GGA-PBEsol predicts that tetragonal Y$_5$Sc$_4$In$_4$(101) (I4/m) (film 13.2 angstroms in thickness) has a work function of 3.18 eV.

GAM gives the point defect Y$_{\mathrm{Zr}}$ in monoclinic lead zirconate titanate 50/50 (Pb$_2$ZrTiO$_6$) (Cm) (substitution level 1/4) (remark: doubtful: it includes the strain energy of another functional's geometry) a substitution energy of 1.98 eV.

HSE gives orthorhombic La$_2$Cu$_2$O$_5$ (Pbam) a density of states within about 0.4 eV of the Fermi level of 0.191 states/eV per atom.

r²SCAN+D3(BJ) predicts that monoclinic TaSn$_2$S$_3$TeSe$_2$ (Cm) has an energy of mixing from TaSn2S3Se3 and TaSn2S3Te3 in the Cm structure of 0.037 meV/atom.

GGA-PBEsol gives the (110) surface of Sc4TiIn5 (P4/mmm) (6.6 Å film) a work function of 3.89 eV.

BEEF-vdW predicts that monoclinic Al$_2$Cu(010) (P2$_1$/m) (film 5.6 angstroms in thickness) has a density of states within about 0.2 eV of the Fermi level of 0.384 states/eV per atom.

SOGGA predicts that the point defect Zn$_{\mathrm{Sc}}$[0] in orthorhombic ScZnRhO$_4$ (Imma) (28-atom simulation cell, with respect to the elemental phases) (remark: doubtful: it includes the strain energy of another functional's geometry) has a formation energy of 5.71 eV.

HSE predicts that rhombohedral Al$_3$B$_2$As$_5$(11$\bar{2}$0) (R3m) (film 5.6 angstroms in thickness) has an ionization potential of 4.80 eV.

SG4 gives a neutral Pd vacancy in RhPdCu6 (P4/mmm) (32-atom cell, from the pure elements) (remark: doubtful: it includes the strain energy of another functional's geometry) a formation energy of 2.02 eV.

r²SCAN gives monoclinic Ti$_3$InN(100) (C2/m) (film 17.7 angstroms in thickness) a surface energy of 1.67 J/m2.

PBEsol+D3 predicts that orthorhombic Mg$_2$CdSe$_2$Te(100) (Cmc2$_1$) (film 6.5 angstroms in thickness) has an ionization potential of 5.70 eV.

PBEsol+U gives rhombohedral Ba$_3$NiS$_4$ (R$\bar{3}$c) a largest spin moment on one atom of 1.266 μB.

HSE gives the point defect Ru$_{\mathrm{Ir}}$ in trigonal IrAl$_6$Si$_2$ (P31m) (substitution level 1/6) (remark: doubtful) a density of states within about 0.4 eV of the Fermi level of 0.201 states/eV per atom.

HISS gives orthorhombic YScInN$_3$(010) (Pmmn) (film 4.7 angstroms in thickness) a calculated smallest direct gap of 3.043 eV.

DFT-LDA predicts that monoclinic Ag$_3$Al(001) (C2/c) (film 4.7 angstroms in thickness) (remark: doubtful: it includes the strain energy of another functional's geometry) has a surface energy of 1.14 J/m2.

r²SCAN predicts that vanadium at the Te position in orthorhombic Ag$_2$TeSe$_4$ (Pbam) (substitution level 1/4) has a substitution energy of -2.54 eV.

GGA-PBEsol predicts that the point defect In$_{\mathrm{Ge}}$ in orthorhombic Sc$_4$GeTe$_3$ (Cmmm) (substitution level 1/4) has a substitution energy of 1.56 eV.

HSE predicts that trigonal BaRhO$_6$I(11$\bar{2}$0) (P312) (film 10.5 angstroms in thickness) has an electron affinity of 4.09 eV.

r²SCAN+SOC gives a neutral C interstitial in TaNi4Cu (F-43m) (24-atom cell) a density of states within about 0.4 eV of the Fermi level of 0.657 states/eV per atom.

HSE predicts that the point defect Va$_{\mathrm{Pu}}$[0] in beta-plutonium(III) oxide (30-atom simulation cell) has a net spin moment of the cell of 52 μB and a largest spin moment on one atom of 4.154 μB.

r²SCAN gives tetragonal Sr$_4$Mg$_3$(110) (I4/mmm) (film 8.6 angstroms in thickness) a density of states within about 0.2 eV of the Fermi level of 0.895 states/eV per atom.

HSE predicts that orthorhombic MgNiSn$_2$(100) (Cmmm) (film 6.9 angstroms in thickness) (remark: doubtful) has a density of states within about 0.2 eV of the Fermi level of 0.524 states/eV per atom.

r²SCAN gives the point defect Va$_{\mathrm{Rh}}$[0] (next to 3 Ga and 5 Sc) in trigonal Sc$_2$Rh$_3$Ga (P$\bar{3}$m1) (36-atom simulation cell) a mean outward shift of the defect site's first shell of neighbours of -0.068 Å and a largest shift of a host atom of 0.206 Å.

GGA-PBEsol predicts that the point defect Na$_{\mathrm{Ta}}$ in orthorhombic TaPd$_2$ (Immm) (substitution level 1/9) has a substitution energy of 2.45 eV.

GGA-PBEsol gives RhPd2Cu5 (I4/mmm) a lowest optical phonon at the zone centre (negative if imaginary) of 115.9 cm⁻¹.

GGA-PBEsol predicts that the point defect As$_{\mathrm{Al}}$ in orthorhombic silver aluminum oxide (AgAlO$_2$) (Pna2$_1$) (substitution level 1/8) has a calculated widest gap near the Fermi level of 1.064 eV and a calculated gap between filled and empty levels of 1.064 eV. Experiment gives undoped AgAlO2 (Pna21) a band gap of 2.95 eV (powder).

GFN1-xTB (tight binding) predicts that a neutral Ge vacancy (next to 4 Ge) in Ge7C (P-43m) (32-atom cell) has a density of states within about 0.4 eV of the Fermi level of 0.337 states/eV per atom.

OFR2 predicts that the point defect Bi$_{\mathrm{As}}$ (next to 6 Zr) in trigonal HfZr$_3$Sb$_2$As$_2$ (P3m1) (substitution level 1/8) (remark: doubtful: it includes the strain energy of another functional's geometry) has a substitution energy of 2.42 eV.

HSE predicts that the point defect N$_{\mathrm{O}}$ in tetragonal ZrTi$_2$PdO (I4/mcm) (substitution level 1/6) has a substitution energy of 1.29 eV.

GGA-PBEsol gives the point defect Cl$_{\mathrm{C}}$ in hexagonal Zr$_3$CN$_2$ (P$\bar{6}$m2) (substitution level 1/6) a density of states within about 0.4 eV of the Fermi level of 0.274 states/eV per atom.

GGA-PBEsol predicts that the (100) surface of Cs3PtO4 (I4/mmm) (6.7 Å film) has a calculated band gap of 0.00 eV.

GGA-PBEsol gives the (100) surface of Ba4SbTe2Br (I4/mmm) (13.8 Å film) a calculated smallest direct gap of 0.628 eV.